{"compound": "CrPd9Au2", "space_group": "P4/mmm, no. 123", "system": "Ag incorporated on the Au sublattice, 1 in 4", "method": "r²SCAN", "remark": "not the ground state", "substitutional energy [eV]": 0.12}
{"compound": "anti-ThCr2Si2-type La2BiO2", "system": "H incorporated on the O sublattice, 1 in 10", "method": "LDA", "remark": "doubtful: it includes the strain energy of another functional's geometry", "substitutional energy [eV]": 4.46}
{"compound": "iron disilicide", "space_group": "P4/mmm, no. 123", "system": "Ca incorporated on the Fe sublattice, 1 in 8", "method": "BEEF-vdW", "density of states within about 0.4 eV of the Fermi energy [states/eV per atom]": 0.459, "spin polarization near the Fermi level [%]": 21.83, "total magnetization of the cell [μ_B]": 2.761, "highest spin moment of any atom [μ_B]": 0.635}
{"compound": "Pt4AuSn", "space_group": "P21/m, no. 11", "system": "(001) surface, 13.8 Å film", "method": "HSE06", "remark": "doubtful: it includes the strain energy of another functional's geometry", "surface energy γ [J/m²]": 1.17}
{"compound": "VSnO4", "space_group": "I41md, no. 109", "method": "PET-OMat-S (machine-learned potential)", "remark": "without LO-TO splitting", "highest Γ-point phonon frequency [cm⁻¹]": 730}
{"compound": "SrBiO2Br", "space_group": "P21/m", "method": "r2SCAN+rVV10", "volume [Å³ per atom]": 22.7, "lab value": "SrBiO2Br (Cmcm): volume 20.88 Å³/atom (diffraction)"}
{"compound": "Pd4AgO8", "space_group": "C2/m, no. 12", "system": "S incorporated on the O sublattice (site 2 of 3), 1 in 16", "method": "r²SCAN", "substitutional energy [eV]": 0.28}
{"compound": "HfZrTiIn", "space_group": "Pmmm", "method": "RPA@r2SCAN", "ΔH_mix relative to HfTi2In (P4/mmm) and HfZr2In (P4/mmm) [meV atom⁻¹]": 10.26}